Computed values

With r2SCAN, we obtain for TlGaSe2 (I4/mcm) an E_f of -0.68 eV/atom.

With a hydrogen-like model (on r2SCAN+rVV10's band mass), we obtain for the point defect Sc_Zr in TlScZrSe₅ (Cmcm, #63) (remark: a hydrogen-like estimate) a defect acceptor charge transition level (CTL) relative to EV from the HSE06 hybrid functional of 0.02 eV and a deepest defect level from the nearest band edge (HSE06) of 0.02 eV.

With r2SCAN, we obtain for Sm₂Mo₃O₁₂ (samarium molybdate) (C2/c, #15) a mass per unit volume of 5.45 g/cm^3 and a formation energy with respect to competing phases of -23 meV/atom. When Sm2Mo3O12 (phase not stated) is measured, the density is 5.36 g/cm³.

With r2SCAN, we obtain for Ca₁₂HfTi₁₁(BO₃)₂₄ (P1̄, #2) a mass per unit volume of 3.42 g/cm^3, a formation energy with respect to competing phases of 5 meV/atom and an E_coh per atom of 6.67 eV/atom.

Calculations on a marcasite-type ruthenium dinitride(101) slab with r2SCAN yield a γ_surf of 1.19 J m-2.

With r2SCAN+rVV10, we obtain for Y2CuSb4 (C2/m) a mass per unit volume of 7.00 g/cm^3, a formation energy with respect to competing phases of 21 meV/atom, an E_coh per atom of 4.22 eV/atom and a DOS(EF) of 0.27 per eV per atom.

With r2SCANh, we obtain for Ag₃AsS₄ (silver thioarsenate) (Pmn2₁, #31) an E_f of -0.18 eV/atom.

Calculations on Nd₁₀In₃Te₃ (P6̄2m, #189) with r2SCAN+rVV10 (remark: 4f moments left out; the magnetic order is undecided) yield a total magnetic moment per atom of 0.03 μ_B/atom.

With r2SCAN, we obtain for a Ti₂MoIr(311) slab (Fm3̄m, #225) a γ_surf of 2.70 J m-2.

With HSE06, we obtain for Ag16Cu8NiO4(PO4)7 (P1) a calculated bandgap energy of 0.67 eV.

Calculations on HgInPSe (Pmn2₁, #31) with r2SCAN+rVV10 yield a rigidity modulus of 21 GPa and a Young's modulus of 57 GPa.

With r2SCAN, we obtain for TbIrGa₃ (Pm3̄m, #221) (remark: 4f levels left out) a calculated bandgap energy of 0.00 eV.

Calculations on one-dimensional long-period superstructure PdCu₃ (P4/mmm, #123) with r2SCAN yield a cell volume per atom of 12.4 Å3/atom. When PdCu3 (P4mm) is measured, the volume is 12.61 Å³/atom (diffraction).

With r2SCAN, we obtain for Y₂Ta₃Si₄ (P2₁/c, #14) a cell volume per atom of 17.8 Å3/atom.

With r2SCAN, we obtain for a CaCo₂Si₃(100) slab (Cmcm, #63) (remark: on the CaSi side of (100), with the saddle 0.16 eV below the gas) a DFT-r2SCAN reaction barrier for NH₃ dissociation starting from the free molecule and clean surface of 0.00 eV.

With HSE06, we obtain for Ca8CoMn8Si7O32 (Cm) a calculated bandgap energy of 2.20 eV.

With r2SCAN, we obtain for GeNb₂O₆ (Pnma, #62) a cell volume per atom of 13.7 Å3/atom.

Calculations on an In₆TeO₁₂(0001) slab (R3̄, #148) with the study of adsorption in HSE06 (starting from r2SCAN's structures) (remark: at this coverage) yield a H adsorption energy (HSE06) of -0.25 eV.

With r2SCAN+U, we obtain for Cs₂Mo₃O₁₀ (C2/c, #15) a total magnetic moment per atom of 0.00 μ_B/atom.

Calculations on melilite-type Sr₂CoGe₂O₇ with r2SCAN+U yield a total magnetic moment per atom of 0.00 μ_B/atom. In experiments on it, the saturation moment per atom is 0.285 μB (in a saturating field, in the basal plane, 1.4 K, pulsed-field magnetization).

With r2SCAN, we obtain for MnPd₂Al₄ (R3̄m, #166) a compression modulus of 129 GPa.

With r2SCAN, we obtain for CdPo (cadmium polonide) (F4̄3m, #216) an E_f of -0.37 eV/atom.

Calculations on MgCoAs2O7 (P21/c) with r2SCAN+U yield a total magnetic moment per atom of 0.00 μ_B/atom.

Calculations on Sm3BiO6 (Ia-3) with r2SCAN yield a rigidity modulus of 52 GPa and a Young's modulus of 139 GPa.